Compound & Symmetry & System & Method & Remark & Result & measured \\
\hline
SrInZn2Ga & Imm2 & - & HISS & - & calculated band gap 0.00 eV & - \\
FeIr7 & Fm-3m & at 5 GPa & DFT (r2SCAN) & not the ground state & lowest q = 0 optical phonon frequency ν_opt (minus sign if imaginary) 92.31 cm-1 & - \\
rhombohedral cadmium(II) telluride & R3m & - & DFT (PBEsol) & - & atomic volume 34.2 Å^3/atom & CdTe (F-43m): volume 34.01 Å³/atom (diffraction) \\
Fe2Pd4CuPt & Cmmm & at 8 GPa & DFT (PBEsol) & - & total magnetic moment per atom 0.94 μB per atom & - \\
La4Ti3O12 & R-3 & - & PBEsol+U & - & calculated minimum direct band gap 3.270 eV & optical gap 3.9 eV (at an unstated temperature, from a diffuse-reflectance Tauc plot, on a powder) \\
cubic RhV & Pm-3m & - & rSCAN & - & N(E) within ~0.2 eV of EF 1.161 states/eV per atom; mean magnitude of the group velocity on the Fermi surface 3.231 10⁵ m/s; spin polarisation near the Fermi level 78.00 %; largest single-site spin moment (m_max) 1.579 μB & - \\
hexagonal BCu3Mg & P63/mmc & - & DFT (PBEsol) & - & N(E) within ~0.2 eV of EF 0.206 states/eV per atom; GH 63.81 GPa; E_VRH 164.7 GPa; C11 203.6 GPa; C12 98.25 GPa; C13 92.94 GPa & - \\
Ti4WIr3 & I4/mmm & - & WC & - & N(E) within ~0.2 eV of EF 0.553 states/eV per atom & - \\
tetragonal Al3Fe2Ru & P4/mmm & - & DFT (r2SCAN) & doubtful: it relaxed to a cell whose proportions differ from the given one's by over 8%; without LO-TO splitting & top zone-centre optical mode 392 cm-1 & - \\
trigonal Si5Sn & P3m1 & - & PET-MAD-S 1.6 (machine-learned potential) & - & C44 39.24 GPa; Hill-averaged Poisson ratio 0.255; estimated Vickers hardness (empirical correlation) 6.703 GPa; longitudinal sound speed in the polycrystalline material 6.486 km s⁻¹; polycrystalline transverse sound velocity 3.720 km s⁻¹; θD from elastic constants 436.7 K & - \\
trigonal Mo3S5Te3Ti & P3m1 & - & DFT-LDA & - & N(E) within ~0.4 eV of EF 0.312 states/eV per atom & - \\
orthorhombic AsGa2O8Ta & Cmmm & -3.6% biaxial strain in the (010) plane, other dimensions held & r2SCAN+D3(BJ)-ATM+SOC & - & E_strain 64.36 meV per atom; average in-plane stress (tensile positive) -30.96 GPa & - \\
Ba2BiNbO6 & R-3 & +2% biaxial strain in the (0001) plane & HSE06+BSE & - & index of refraction n at a wavelength of 589 nm accounting for electron-hole attraction 2.589 & - \\
orthorhombic AuClS2 & C2221 & - & PET-OMat-S+D3(BJ) (machine-learned potential) & - & K0 19 GPa & - \\
tetragonal Hf2Ir & I4/mmm & - & DFT (PBEsol) & - & room-temperature resistivity 28.1 μΩ cm & - \\
BaCaP2As2 & P-1 & - & MACE-MPA-0 (machine-learned potential) & - & polycrystalline transverse sound velocity 2.043 km s⁻¹; θD from elastic constants 231.1 K & - \\